First-principles data

compound, space group, experiment, method, remark, result
ordered Si0.5Ge0.5, #156, -, SevenNet-l3i5 (machine-learned potential), -, stiffness matrix element C44 35.44 GPa; ν (Hill average) 0.291; Vickers hardness HV from an empirical formula 5.814 GPa; polycrystalline longitudinal sound velocity 5.861 km s⁻¹; polycrystalline shear wave velocity 3.184 km s⁻¹; θD from the mean sound velocity 377.3 K
Pb6MgSe7, #166, -, GFN1-xTB (tight binding), -, stiffness matrix element C44 56.86 GPa
Ga2InBi3, #164, -, PET-OMat-S (machine-learned potential), -, stiffness matrix element C44 7.15 GPa
ordered Sc0.5In0.5N, #123, -, MACE-MPA-0 (machine-learned potential), -, stiffness matrix element C44 119.7 GPa
CuAu-ordered In0.5Ga0.5Sb, #115, -, optB88-vdW, -, stiffness matrix element C44 26.76 GPa; ν (Hill average) 0.280; Vickers hardness HV from an empirical formula 3.180 GPa; polycrystalline longitudinal sound velocity 3.603 km s⁻¹; polycrystalline shear wave velocity 1.992 km s⁻¹; θD from the mean sound velocity 205.0 K
SrAl2TiO6, #123, -, CHGNet 0.3.0 (machine-learned potential), -, stiffness matrix element C44 83.18 GPa; ν (Hill average) 0.299; polycrystalline longitudinal sound velocity 8.419 km s⁻¹; polycrystalline shear wave velocity 4.507 km s⁻¹; θD from the mean sound velocity 693.1 K
Mg4S2TeSe, #115, -, PET-OMat-S (machine-learned potential), -, stiffness matrix element C44 20.03 GPa
Bi4Se3, #166, -, PET-OMAD-S (machine-learned potential), -, stiffness matrix element C44 27.13 GPa; ν (Hill average) 0.318; polycrystalline longitudinal sound velocity 2.701 km s⁻¹; polycrystalline shear wave velocity 1.395 km s⁻¹; θD from the mean sound velocity 150.4 K
RuNiSi4, #166, -, MACE-MPA-0 (machine-learned potential), -, stiffness matrix element C44 21.36 GPa
Pt, Fm-3m, "C44 = 76.5 GPa (single crystal, 300 K), Poisson's ratio = 0.39 (298 K), longitudinal speed of sound = 3.96 km/s (298 K), transverse speed of sound = 1.67 km/s (298 K), Debye temperature = 230 K (fcc)", DFT-r2SCAN, -, stiffness matrix element C44 62.81 GPa; ν (Hill average) 0.406; polycrystalline longitudinal sound velocity 4.052 km s⁻¹; polycrystalline shear wave velocity 1.609 km s⁻¹; θD from the mean sound velocity 218.5 K
KLaGeO4, #129, -, MACE-MPA-0 (machine-learned potential), -, stiffness matrix element C44 46.12 GPa; ν (Hill average) 0.270; polycrystalline longitudinal sound velocity 5.719 km s⁻¹; polycrystalline shear wave velocity 3.211 km s⁻¹; θD from the mean sound velocity 439.0 K
In4PSb3, P-4m2, -, WC, -, stiffness matrix element C44 28.32 GPa; ν (Hill average) 0.297; Vickers hardness HV from an empirical formula 3.351 GPa; polycrystalline longitudinal sound velocity 3.749 km s⁻¹; polycrystalline shear wave velocity 2.015 km s⁻¹; θD from the mean sound velocity 209.9 K
MgCu4O5, R3m, -, MACE-MPA-0 (machine-learned potential), -, stiffness matrix element C44 13.65 GPa
RbScFeN2, #115, -, MACE-MPA-0 (machine-learned potential), not the ground state, stiffness matrix element C44 0.76 GPa
TiN, -, "C44 = 163 GPa (cubic), Poisson's ratio = 0.22, longitudinal speed of sound = 9.4 km/s (Brillouin scattering), transverse speed of sound = 5.72 km/s (Brillouin scattering), Debye temperature = 636 K (B1, calorimetric, computed per mole of metal atoms, not per mole of all atoms, low-temperature specific heat)", DFT-PBEsol, -, stiffness matrix element C44 171.4 GPa; ν (Hill average) 0.227; polycrystalline longitudinal sound velocity 10.18 km s⁻¹; polycrystalline shear wave velocity 6.051 km s⁻¹; θD from the mean sound velocity 946.0 K
LiZn3SbO6, #167, -, MACE-MPA-0 (machine-learned potential), -, stiffness matrix element C44 48.51 GPa